Calculations on the (31-2) surface of Hf3Mo2C4 [C2/m] with r2SCAN meta-GGA yield a N adsorption energy with the functional used in this calculation of -1.84 eV.
With r²SCAN+rVV10, we obtain for GaAlAsP [P3m1] a volumetric mass density of 3.93 g/cm3, an energy relative to competing phases of 41 meV/atom and an energy of cohesion of 3.89 eV atom⁻¹.
In the lab, Zn2TiO4 (cubic inverse spinel, Fd-3m) shows an optical gap of 3.56 eV (direct Tauc plot, phase assigned within multiphase powder, diffuse reflectance Tauc plot). With HSE06 hybrid DFT, we obtain for Zn2TiO4 [Imma] a calculated direct band gap of 3.40 eV.
With a calculation of Eu²⁺'s light (r²SCAN+U ΔSCF and a learned potential's force constants), we obtain for fluorite-type BaBr₂ a FWHM of the Eu²⁺ emission band at 300 K of 122 meV.
With band alignment in G0W0 (on r²SCAN's bands), we obtain for a PbNa₂Cl₆(0001) slab [P-31m] a G0W0 ionization potential of 10.06 eV and an EA (G0W0, most stable surface) of 6.60 eV.
With r²SCAN+rVV10, we obtain for an IrRuLa₂(001) slab [I4/mmm] a surface energy σ of 1.07 J m-2.
Calculations on In₂BaTe₄ [Cccm] (compare: elements) with DFT (PBE) yield a V_atom (PBE) of 39.57 Å³ per atom and a formation energy (DFT-PBE) of -0.793 eV atom⁻¹.
With r2SCAN meta-GGA, we obtain for ZnCaRb₂H₆ [Fm-3m] a magnetic moment per atom of 0.00 Bohr magnetons per atom.
Calculations on Bi₅SbO₁₆P₂ [P2] with HSE06 hybrid DFT yield a calculated band-gap energy of 2.31 eV.
With VASP (PBEsol, Makov-Payne), we obtain for C-doped Al₄₅In₃N₄₈ under +2% strain a (+/−) CTL depth of 0.840 eV and a U value of the defect of 1.00 eV.
Experimentally, Ta2B (tetragonal, I4/mcm) has a density of 15.2 g/cm³. Calculations on Ta₂B [Cmcm] with r2SCAN meta-GGA yield a volumetric mass density of 15.20 g/cm3, an energy relative to competing phases of 18 meV/atom, an energy of cohesion of 7.97 eV atom⁻¹ and a DOS(E_F) of 0.43 per eV per atom.
With r2SCAN meta-GGA, we obtain for CaP₂SO₉ [P2₁] a volumetric mass density of 2.69 g/cm3, an energy relative to competing phases of 40 meV/atom and an energy of cohesion of 5.10 eV atom⁻¹.
Calculations on germanium (dopant: gallium, concentration: 10^19.8 atoms/cm³, growth temperature: 820 °C) with HSE (25% exact exchange in Si, 33% in Ge) defect energies with mass action yield a log10 of the hole concentration in cm⁻³ of 19.80, a solid solubility as log10(atoms/cm³) of 20.66 and a supersaturation Δμ of -0.548 eV.
With r²SCAN+rVV10, we obtain for CoSrN [Cmcm] a volume per atom of 18.5 Å³ per atom.
Calculations on Nb₈Ba₃O₁₃ [Cmmm] with r²SCAN+rVV10 yield a volumetric mass density of 7.06 g/cm3, an energy relative to competing phases of 36 meV/atom, an energy of cohesion of 6.82 eV atom⁻¹ and a DOS(E_F) of 0.27 per eV per atom.
Calculations on TlCl₃ [R-3c] with r²SCAN+rVV10 yield a volume per atom of 25.7 Å³ per atom.
Calculations on BiBaO₂Cl [Cmcm] with r2SCAN meta-GGA yield a high-frequency dielectric constant ε_∞ (r2SCAN) of 3.87.
With r2SCAN meta-GGA, we obtain for a MoP₂(10-1) slab [C2/m] a surface energy σ of 1.38 J m-2.
As measured, Th2N2Te (I4/mmm) has a volume of 21.81 Å³/atom (diffraction). With r2SCAN meta-GGA, we obtain for Th₂N₂Te [P-3m1] a volume per atom of 22.0 Å³ per atom.
As measured, IrK3Cl6 (phase not stated) has a formation enthalpy of -374 kcal/mol (single crystal). Calculations on IrK₃Cl₆ [P2₁/c] with r2SCAN meta-GGA yield an E_f of -1.64 eV atom⁻¹.
Calculations on the Au₃Pd overlayer on Pd/Pt(111) (strain +1.5%, 400 °C, 10000 Pa) with RPBE (remark: counted from water less hydrogen) yield an energy of adsorbed oxygen of 2.54 eV.
With r²SCAN+rVV10, we obtain for BaGe [Cmcm] an E_f of -0.74 eV atom⁻¹.
Calculations on BaCsI₃ [Cmcm] with HSE06 hybrid DFT yield a calculated band-gap energy of 4.59 eV.
Calculations on Ni₂CoMo [I4/mmm] with r2SCAN meta-GGA yield a magnetic moment per atom of 0.00 Bohr magnetons per atom.